How well do first-principles methods describe Rb2Se3 (Cmc21)?

Volume
- measured: 34.02 Å³/atom (diffraction)
- calculated, PET-OMat-S (machine-learned potential): 35.91 Å³/atom
- calculated, PET-OMAD-S (machine-learned potential): 32.16 Å³/atom
- calculated, r2SCAN: 34.49 Å³/atom
- calculated, r²SCAN+rVV10: 33.03 Å³/atom
- calculated, vdW-DF-C09: 32.15 Å³/atom
- calculated, PBEsol: 32.21 Å³/atom
- calculated, SevenNet-l3i5 (machine-learned potential): 36.01 Å³/atom
- calculated, optB86b-vdW: 32.65 Å³/atom
- calculated, PBE: 35.38 Å³/atom